Simulation summary

crystal & symmetry & system & functional & remark & magnetization M [μB per atom] & measured \\
\hline
wolframite nickel tungsten oxide & - & (110)-oriented surface, 7.1 Å film & DFT (r2SCAN) & not the ground state & 0.33 & - \\
RhPt2Zn & R-3m, rhombohedral & (11-20)-oriented surface, 9.6 Å film & DFT (PBEsol) & - & 0.00 & - \\
Fe2Co3Ni2 & R3m, rhombohedral & - & DFT (PBEsol) & - & 1.55 & - \\
Ni4Cu5 & I4/mmm, tetragonal & (101)-oriented surface, 9.5 Å film & hybrid DFT (HSE06) & doubtful: the cells may be in different spin or electronic states, so their differences needn't come from the stated change & 0.37 & - \\
SrCuCo2F8 & Cmmm, orthorhombic & (010)-oriented surface, 10.8 Å film & DFT (PBEsol) & doubtful: the cell isn't fully relaxed & 0.58 & - \\
rubidium nickel tribromide (RbNiBr3) & P63/mmc, hexagonal & (10-10)-oriented surface, 18.8 Å film & hybrid DFT (HSE06) & not the ground state & 0.40 & - \\
Ni5Ge & Cmmm & - & hybrid DFT (HSE06) & - & 0.57 & - \\
Co5Cu2 & Immm, orthorhombic & (100)-oriented surface, 4.9 Å film & DFT (PBEsol) & - & 1.27 & - \\
Mg4CuO5 & I4/m, tetragonal & - & DFT (PBEsol) & - & 0.04 & - \\
Fe5Sn & C2/m & (110) surface, 14.2 Å film & DFT (PBEsol) & - & 1.97 & - \\
VGaO3 & Cmcm, orthorhombic & (010)-oriented surface, 12.1 Å film & DFT (PBEsol) & not the ground state & 0.40 & - \\
FeCo2Ga4 & I4/mmm & - & DFT (r2SCAN) & doubtful & 0.03 & - \\
Zr2Co2Sn & - & slab model of the (100) surface, about 11 Å thick (on the ordered crystal's own axes), with Mn for the outermost Co & hybrid DFT (HSE06) & - & 0.67 & - \\
FeCo2Pt5Ni2 & P4/mmm, tetragonal & (110)-oriented surface, 7.6 Å film & DFT (r2SCAN) & - & 1.14 & - \\
HfTiFeIr & F-43m, cubic & (110)-oriented surface, 4.4 Å film & DFT (PBEsol) & - & 0.00 & - \\
SrMn2F6 & P-31m, trigonal & (10-11)-oriented surface, 14.0 Å film & HISS & - & 1.11 & - \\
Cr4GeC2As & P-6m2, hexagonal & (11-20)-oriented surface, 7.3 Å film & DFT (r2SCAN) & - & 0.86 & - \\
potassium chromite (KCrO2) & P63/mmc, hexagonal & (11-20)-oriented surface, 7.6 Å film & r²SCAN+rVV10 & not the ground state & 0.75 & - \\
ErCo2Ge2 & I4/mmm, tetragonal & - & DFT (PBEsol) & - & 0.50 & saturation moment per atom = 1.6 μB (in a saturating field, in the basal plane, 1.85 K, SQUID magnetisation isotherm) \\
MnPt2Ni9 & P-3m1, trigonal & (0001)-oriented surface, 6.2 Å film & DFT (r2SCAN) & - & 1.04 & - \\
UPdIn & P-62m & - & DFT (r2SCAN) & - & 0.89 & saturation moment per atom = 0.05 μB (Fe2P type, polycrystal, 4.2 K, spontaneous moment) \\
europium hydride bromide (EuHBr) & P4/nmm, tetragonal & (100)-oriented surface, 4.1 Å film & DFT (r2SCAN) & - & 2.33 & - \\
RbGeVCl6 & P312, trigonal & (11-20)-oriented surface, 9.8 Å film & HLE16 & - & 0.22 & - \\
Fe5Pt4Pd & P4/mmm, tetragonal & (101)-oriented surface, 10.6 Å film & DFT-LDA & - & 1.69 & - \\
CaCrMoO6 & Cm, monoclinic & - & r²SCAN+SOC & - & 0.22 & - \\
Mn2Cu2N & P4/mmm, tetragonal & - & optB86b-vdW & - & 1.35 & - \\
Sc3RhCo2Ge3 & Amm2, orthorhombic & (010)-oriented surface, 5.5 Å film & HISS & - & 0.37 & - \\
Co3Ni2 & R-3m, rhombohedral & (11-20)-oriented surface, 3.7 Å film & DFT (PBEsol) & - & 1.36 & - \\
MnPdTe2 & R3m, rhombohedral & - & PBEsol+SOC & - & 0.90 & - \\
CoNiRu2Cu3 & Imm2, orthorhombic & - & DFT (r2SCAN) & - & 0.48 & - \\
Fe2CoPt3 & - & slab model of the (010) surface, about 11 Å thick ({110} on the underlying tetragonal axes) & DFT (r2SCAN) & - & 1.63 & - \\
Mn5Co & P-62m & (10-10) surface, 11.1 Å film & DFT (PBEsol) & doubtful & 0.62 & - \\